{"formula": "zinc monosulfide (ZnS)", "sg": "#156", "case": "substitutional zirconium impurity at the zinc site (Zr_Zn) (site 1 of 8), 1 of 24 replaced", "xc": "vdW-DF2", "remark": "doubtful: the moment doesn't fit the electron count, so bands are partly filled on this k-mesh", "net μ_spin per cell [Bohr magnetons]": 1.875, "maximum atom-resolved spin moment [Bohr magnetons]": 1.044}
{"formula": "hafnium nickel aluminum antimonide (Hf2Ni2AlSb)", "sg": "#122", "xc": "TASK", "orientationally averaged effective hole mass (harmonic average) [mₑ]": 0.713}
{"formula": "(100) stannite copper cadmium germanium sulfide surface", "case": "8.2-Å-thick slab", "xc": "HSE06 hybrid DFT", "computed band gap [eV]": 1.34, "lab value": "bulk Cu2CdGeS4 (Pmn21): band gap 2.04 eV (powder, external quantum efficiency edge)"}
{"formula": "MgPt2Al", "sg": "P4/mmm", "xc": "DFT (PBEsol)", "bulk modulus B [GPa]": 158}
{"formula": "(100) Ga5NAs4 surface", "sg": "#44", "case": "5.8-Å-thick slab", "xc": "PET-OMAD-S (machine-learned potential)", "surface formation energy [J m-2]": 0.63}
{"formula": "(100) intermetallic Sr2Au2Al surface", "sg": "#43", "case": "10.8-Å-thick slab", "xc": "SevenNet-0 (machine-learned potential)", "surface formation energy [J m-2]": 0.47}
{"formula": "intermetallic La5Ga4Al", "sg": "#123", "case": "neutral aluminum monovacancy (V_Al), 40-atom supercell, elemental reference states", "xc": "HSE06 hybrid DFT", "remark": "doubtful: it includes the strain energy of another functional's geometry", "E_form [eV]": 1.17}
{"formula": "(010) intermetallic Pd3Ni2 surface", "sg": "#15", "case": "13.1-Å-thick slab", "xc": "SevenNet-l3i5 (machine-learned potential)", "surface formation energy [J m-2]": 1.75}
{"formula": "orthorhombic ruthenium diboride", "xc": "vdW-DF-C09", "DOS within ~0.4 eV of E_F [states/eV per atom]": 0.254}
{"formula": "hafnium tantalum carbide (Hf5TaC2)", "sg": "#156", "xc": "r2SCAN+SOC", "formation energy per atom [eV/atom]": -0.52}
{"formula": "wurtzstannite Cu2ZnSiSe4", "case": "B substituting for Zn, 1 in 4", "xc": "PET-OMat-S+D3(BJ) (machine-learned potential)", "substitutional energy [eV]": 2.67}
{"formula": "(010) HgSbTeI surface", "sg": "#8", "case": "4.2-Å-thick slab", "xc": "HISS", "computed smallest valence-to-conduction band gap at the same k-point [eV]": 2.655}
{"formula": "hafnium platinum selenide (HfPt4Se10)", "sg": "#164", "xc": "GFN1-xTB (tight binding)", "remark": "doubtful: it relaxed to a cell whose proportions differ from the given one's by over 8%", "DOS within ~0.4 eV of E_F [states/eV per atom]": 0.526}
{"formula": "niobium palladium arsenide (Nb5Pd4As4)", "case": "slab cut parallel to the (110) plane, approx. thickness 7 Å, Ni instead of the outermost Pd", "xc": "HSE06 hybrid DFT", "computed band gap [eV]": 0.00}
{"formula": "TiNbCo4Al2", "sg": "P-4m2", "case": "Ta substituting for Ti, 1 in 4", "xc": "r2SCAN+rVV10+SOC", "substitutional energy [eV]": 0.64}
{"formula": "Zn3Hg3SeTe5", "sg": "#6", "case": "substitutional gold impurity at the mercury site (Au_Hg) (site 3 of 3), 1 of 6 replaced", "xc": "r2SCANh", "computed occupied-unoccupied gap [eV]": 0.000}